PBEsol gives CoNi₂Ga (#123) (fixed PtNi₂Ga cell) (remark: without LO-TO splitting) an ω_max(Γ) of 216 cm⁻¹.
r2SCAN-L gives Ir₂CuAgAl₄ (#21) a N(E) within ~0.2 eV of EF of 0.084 states/eV per atom.
optB86b-vdW predicts that Ru₃Pt₂Ni (#123) ((100) biaxial strain, ε = -0.75%) has a N(E) within ~0.2 eV of EF of 1.315 states/eV per atom, a strain energy of 2.602 meV atom⁻¹ and a mean in-plane normal stress in the tension-positive convention of -3.847 GPa.
HSE06 gives TiTaWMo (Cmm2) a N(E) within ~0.2 eV of EF of 0.840 states/eV per atom and an average Fermi velocity of 4.503 10⁵ m/s.
LDA gives Zn₂AgGa (#123) a volume per atom of 15 A^3/atom.
N12 gives Sr2ScBiO6 (R-3) an electron effective mass m* of 0.65 m₀.
SCAN gives Y₂PTe (#166) a ΔEf of -1.8 eV atom⁻¹.
r²SCAN gives BaCa3S4 (Cmmm) (+1.5% shear strain between [001] and [100]) (remark: without LO-TO splitting) an ω_max(Γ) of 279 cm⁻¹.
HSE06 predicts that TaNb2Au6 (R-3m) (at 2 GPa) (remark: without LO-TO splitting) has an ω_max(Γ) of 188 cm⁻¹.
TASK predicts that CO (Pnma) has a calculated band gap of 7.1 eV.
LDA predicts that In₂Ga₃AsP₄ (#44) has a direction-averaged hole mass mh (harmonic mean) of 0.112 m₀.
PET-MAD-S 1.6 (machine-learned potential) gives Hg₃SSe₂ (#156) (under uniaxial strain of -0.8% in the [112̄0] direction) (remark: without LO-TO splitting) an ω_max(Γ) of 261 cm⁻¹.
SevenNet-l3i5 (machine-learned potential) gives Sc₂ZnIn (#123) a C44 of 26.64 GPa, a ν_VRH of 0.373, an aggregate compressional wave velocity VP of 3.986 km s⁻¹, a polycrystalline shear wave velocity of 1.795 km s⁻¹ and a Debye temperature from elastic constants of 219.2 K.
HSE06 predicts that BaCu₂S₂ (#141) ((001) biaxial strain, ε = -3%) has a calculated minimum vertical band gap of 2.657 eV. Experiment gives unstrained BaCu2S2 (α, Pnma) a band gap of 2.3 eV.
GAM gives ZrAl₇ (#225) a volume per atom of 16 A^3/atom.
DD-r2SCANH gives perovskite cadmium metastannate a calculated band gap of 3.4 eV. Measurements on it find a band gap of 3.0 eV (powder).
PBEsol predicts that Mn₂CoB₂ (#65) has a bulk modulus B of 234 GPa.
r²SCAN gives Ti2Ru3Sb2 (R3m) a frequency of the lowest Γ-point optical mode (negative values denote imaginary frequencies) of 118.5 cm⁻¹.
PBEsol gives MgCuP (#189) a bulk modulus B of 104 GPa.
WC gives Ta₂GeC (#194) a N(E) within ~0.2 eV of EF of 0.303 states/eV per atom.
LDA (VWN) gives rutile MoO2 (P42/mnm) a magnetic moment per atom of 0.4 Bohr magnetons per atom.
PET-OMat-S (machine-learned potential) predicts that TaRh (#11) has a volume per atom of 16 A^3/atom.
r²SCAN predicts that SnGe₅Si₂ (#35) ((001) biaxial strain, ε = +3%) has a frequency of the lowest Γ-point optical mode (negative values denote imaginary frequencies) of 76.70 cm⁻¹.
LDA gives WCu2 (P6/mmm) a ΔEf of 0.3 eV atom⁻¹.